DFT results

Calculations on CoCrLi2O4 [No. 74] with PBE+U yield a cell volume per atom of 8.6 Å³/atom. Calculations on bct elemental tin [No. 139] with LDA yield an elastic stiffness coefficient c13 of 52.75 GPa, an elastic stiffness coefficient c33 of 82.47 GPa, an elastic stiffness coefficient c44 of 8.65 GPa, a Poisson's ratio ν_H in the Hill approximation of 0.401, a longitudinal wave velocity of the polycrystalline aggregate of 3.068 km/s and a v_t (polycrystal) of 1.245 km/s. Measurements on Sn (I41/amd) find a Poisson's ratio of 0.33 (293 K, annealed), a longitudinal speed of sound of 3.32 km/s (polycrystal, 295 K) and a transverse speed of sound of 1594 m/s (293 K). Calculations on CsKO [No. 216] (+0.8% isotropic strain within the (111) plane) with LDA (remark: without LO-TO splitting) yield a top zone-centre optical mode of 201 1/cm. With GGA-PBE, we obtain for B3 aluminum monophosphide (-1.2% isotropic strain within the (110) plane) a cell volume per atom of 20.6 Å³/atom. With r²SCAN0, we obtain for O6Sn3Ti [No. 123] a theoretical VBM–CBM gap of 3.32 eV. Calculations on LaYTa2O8 [C2] (+1.5% biaxial strain in the (001) plane) with r²SCAN yield a cell volume per atom of 13.3 Å³/atom. Calculations on ordered ZnS0.625Se0.375 [No. 156] with GGA-PBEsol yield a cell volume per atom of 20.4 Å³/atom. Calculations on GeSi2 [No. 156] with PET-OMat-S (machine-learned potential) (remark: without LO-TO splitting) yield a top zone-centre optical mode of 477 1/cm. Calculations on ordered Sn0.1Si0.4Ge0.5 [No. 119] ([001] axis strained uniaxially by -1%) with GGA-PBEsol yield a ΔE vs. the undeformed cell of 0.728 meV/atom and a uniaxial tensile stress (negative in compression) of -0.957 GPa. With GFN1-xTB (tight binding), we obtain for ordered MoS0.5Se1.5 [No. 156] (remark: doubtful: it relaxed to a cell whose proportions differ from the given one's by over 8%) a harmonic mean of the directional hole effective masses of 1.253 mₑ. Calculations on Ba3HfO9Ti2 [No. 123] with GGA-PBEsol yield a cell volume per atom of 13.2 Å³/atom. Calculations on CdZnO2 [R3m] (+1% biaxial strain in the (11-20) plane) with SevenNet-l3i5+D3(BJ) (machine-learned potential) yield a cell volume per atom of 14.4 Å³/atom. Calculations on infinite-layer CaCuO2 (+3.6% (001) biaxial strain, out-of-plane dimension fixed) with MACE-MPA-0 (machine-learned potential) yield a ΔE vs. the undeformed cell of 37.55 meV/atom and a mean in-plane stress (negative in compression) of 12.78 GPa. With BLYP+D3, we obtain for CdSeTeZn [No. 25] (-2.4% isotropic strain within the (100) plane) a frequency of the lowest Γ-point optical mode (negative values denote imaginary frequencies) of 22.66 1/cm. With MACE-MPA-0 (machine-learned potential), we obtain for TiNbRu2 [Fm-3m] a formation energy of -0.47 eV/atom. Calculations on AlGaIn2Se6 [No. 187] with PBE+D3(BJ)-ATM yield an elastic stiffness coefficient c44 of 28.73 GPa, a Poisson's ratio ν_H in the Hill approximation of 0.360, a longitudinal wave velocity of the polycrystalline aggregate of 4.016 km/s, a v_t (polycrystal) of 1.881 km/s and a Debye temperature derived from elastic moduli of 216.8 K. With LDA (VWN), we obtain for AgNiRh6 [No. 187] a magnetic moment of 0.35 μ_B/atom. Calculations on Al2NP [P3m1] with GGA-PBE yield a frequency of the lowest Γ-point optical mode (negative values denote imaginary frequencies) of 150.0 1/cm. Calculations on a sheet of NbSn3S4Se4 with SCAN yield a DOS near E_F (about ±0.2 eV) of 0.161 states/eV per atom. Calculations on Li3Zn [Fm-3m] with PW91 yield a frequency of the lowest Γ-point optical mode (negative values denote imaginary frequencies) of 178.7 1/cm. Calculations on As2Nb3P2Ta [No. 8] (-0.5% isotropic strain within the (001) plane) with GGA-PBEsol yield a lattice parameter a of 11.87 angstrom, a cell parameter along the b axis of 3.348 angstrom, a c-axis lattice parameter of 6.812 angstrom, a mass density of 8.586 g/cm³, a mean nearest-neighbor separation of 2.532 angstrom and a minimum first-shell distance around P of 2.506 angstrom. With optB86b-vdW, we obtain for TaWO4 [P-6m2] (+0.75% biaxial strain in the (0001) plane) a DOS near E_F (about ±0.2 eV) of 0.497 states/eV per atom. With optB88-vdW, we obtain for C5Hf4V [No. 166] a DOS near E_F (about ±0.2 eV) of 0.281 states/eV per atom. Calculations on PdSb2Sn [No. 160] (+2.25% [11-20]/[1-100] shear strain) with PET-MAD-S 1.6 (machine-learned potential) yield a ΔE vs. the undeformed cell of 0.458 meV/atom and a shear stress τ of 0.229 GPa.